First-principles data

We ran r2SCAN on TiGeSi in Fdd2, #43 and found that its mean atomic volume is 14.9 Å^3/atom. We ran r²SCAN+rVV10 on Ra2RuH6 in Fm-3m and found that its mean atomic volume is 15.3 Å^3/atom. When calcium orthovanadate (Ca3V2O8) in C2/m, #12 is calculated with r2SCAN, the mean atomic volume is 12.9 Å^3/atom. When CuGaCl4 in P-43n, #218 is calculated with r2SCAN, the mean atomic volume is 32.3 Å^3/atom. When CuGaCl4 (P-42c) is measured, the volume is 24.90 Å³/atom (288 K, diffraction). We ran r2SCAN on CoIr6Al in Fm-3m, #225 and found that its mean atomic volume is 13.8 Å^3/atom. When Na2SrO2 in P-3m1, #164 is calculated with r2SCAN, the mean atomic volume is 15.0 Å^3/atom. When CsSr2Pb3F11 in Cm, #8 is calculated with r2SCAN, the mean atomic volume is 18.9 Å^3/atom. We ran vdW-DF-cx on La2TeI2 in R-3m, #166 and found that its mean atomic volume is 37.6 Å^3/atom. When TiGeSe in P4/nmm, #129 is calculated with r2SCAN, the mean atomic volume is 17.1 Å^3/atom. We ran r²SCAN+rVV10 on K2Se2S in Cmc2_1, #36 and found that its mean atomic volume is 29.1 Å^3/atom. We ran r²SCAN+rVV10 on ScPdAs in P4/nmm, #129 and found that its mean atomic volume is 17.2 Å^3/atom. We ran PBE on La3Tl in Pm-3m, #221 and found that its mean atomic volume is 32.8 Å^3/atom. As measured, it has a volume of 33.75 Å³/atom (diffraction). We ran r2SCAN on vanadium diphosphide (VP2) in C2/m, #12 and found that its mean atomic volume is 13.6 Å^3/atom. When berndtite (tin disulfide) in P-3m1, #164 is calculated with r²SCAN+rVV10, the mean atomic volume is 23.1 Å^3/atom. We ran PBEsol on LaRu2SiN in Cmcm, #63 and found that its mean atomic volume is 15.3 Å^3/atom. When La2PBr2 in P-3m1, #164 is calculated with vdW-DF3-opt2, the mean atomic volume is 30.9 Å^3/atom. When CsBePO4 in P63mc is calculated with r2SCAN, the mean atomic volume is 14.0 Å^3/atom. In the lab, CsBePO4 (Pnma) shows a volume of 14.15 Å³/atom (diffraction). We ran r2SCAN on MgAu9 in P-3m1, #164 and found that its mean atomic volume is 17.5 Å^3/atom. When BaBe2O3 in Fddd, #70 is calculated with r²SCAN+rVV10, the mean atomic volume is 13.1 Å^3/atom. We ran r2SCAN on LiAl3O(BO4)(BO3) in P2_1/m, #11 and found that its mean atomic volume is 8.2 Å^3/atom. We ran r²SCAN+rVV10 on TlNbOCl4 in C2 and found that its mean atomic volume is 23.8 Å^3/atom. We ran PBE on Cs3Cu8Se6 in C2/m and found that its mean atomic volume is 23.2 Å^3/atom. Measurements on Cs3Cu8Se6 (C2/m) find a volume of 22.98 Å³/atom (diffraction). We ran r2SCAN on lanthanum oxytelluride (La2O2Te) in I4/mmm, #139 and found that its mean atomic volume is 22.5 Å^3/atom. In experiments on it, the volume is 22.13 Å³/atom (diffraction). We ran r²SCAN+rVV10 on UMoO6 in P-1 and found that its mean atomic volume is 14.6 Å^3/atom. As measured, UMoO6 (P21/c) has a volume of 16.21 Å³/atom (diffraction). When Pt2Ga3 in P-3m1, #164 is calculated with r²SCAN+rVV10, the mean atomic volume is 16.2 Å^3/atom. In the lab, it shows a volume of 15.95 Å³/atom (diffraction). We ran r2SCAN on Ba2PbUO6 in P2_1/c, #14 and found that its mean atomic volume is 17.7 Å^3/atom. When BaTh3Si4 in Pmmn is calculated with PBE, the mean atomic volume is 27.7 Å^3/atom. When BaSc2Se4 in Pnma, #62 is calculated with r²SCAN+rVV10, the mean atomic volume is 25.6 Å^3/atom. We ran r²SCAN+rVV10 on TaNbW2S8 in Pmm2, #25 and found that its mean atomic volume is 18.9 Å^3/atom. When pyrite-type cobalt phosphosulfide is calculated with r2SCAN, the mean atomic volume is 13.2 Å^3/atom. When sodium stannate trihydrate (Na2Sn(OH)6) in R-3, #148 is calculated with r²SCAN+rVV10, the mean atomic volume is 9.2 Å^3/atom. We ran r2SCAN on Li3ZnGaS4 in Pc, #7 and found that its mean atomic volume is 18.2 Å^3/atom.